Simulation summary

alpha-MgH2 [No. 136] | DFT (PBE) | mh* (harmonic average over directions): 0.999 m0
tetragonal HgMnBa2S4 [No. 123], +3% shear strain between [100] and [001] | DFT (PBE) | magnetization M: 0.53 μB/atom
cubic ordered Al0.75In0.25N [No. 215] | DFT (PBE) (remark: without LO-TO splitting) | highest phonon wavenumber at q = 0 (without LO–TO splitting): 664 cm-1
Li2PbSi [P63/mmc], at 1 GPa | DFT (PBEsol) | lattice parameter along the a axis: 4.808 Å | unit-cell parameter c: 8.418 Å | theoretical density: 4.911 g/cc | average nearest-neighbor distance ⟨dNN⟩: 2.762 Å | minimum first-shell coordination distance d_min of Si: 2.776 Å | largest Si–ligand distance in the first coordination shell: 3.097 Å
orthorhombic Cd3F2Br2Cl2 [No. 69], +1% uniaxial strain along [001], other dimensions held | DFT-LDA | computed minimum direct band gap: 2.167 eV
hexagonal AlHf4N3 [No. 194] | SevenNet-l3i5 (machine-learned potential) | VRH shear modulus G: 70.05 GPa | modulus of elasticity (Hill average): 185.4 GPa | elastic constant C11: 262.9 GPa | elastic constant C12: 131.1 GPa | elastic constant C13: 129.3 GPa | elastic constant C33: 271.0 GPa
tetragonal AlBN2 [No. 115], -3.6% biaxial strain in the (001) plane, other dimensions held | HSE06@PBE | computed minimum direct band gap: 4.685 eV
orthorhombic ZrMg2O4 [No. 74], +3% uniaxial strain along [010] | HSE06@PBE | computed minimum direct band gap: 6.005 eV
10H-ZnS [No. 186], +1.5% biaxial strain in the (0001) plane | PET-MAD-S 1.6+D3(BJ) (machine-learned potential) | volume: 19.7 Å3/atom [experiment: unstrained ZnS (10-layer polytype, P63mc): volume 19.76 Å³/atom (diffraction)]
monoclinic V2CoS2Se2 [No. 8], -0.5% biaxial strain in the (001) plane | DFT-LDA | computed Eg: 0.00 eV
WMoSe3Te [P3m1] | PBE+D3(BJ) | volume: 20.7 Å3/atom
TiMnAl [Amm2] | DFT (PBE) | lattice parameter along the a axis: 8.124 Å | unit cell dimension b: 4.960 Å | unit-cell parameter c: 8.486 Å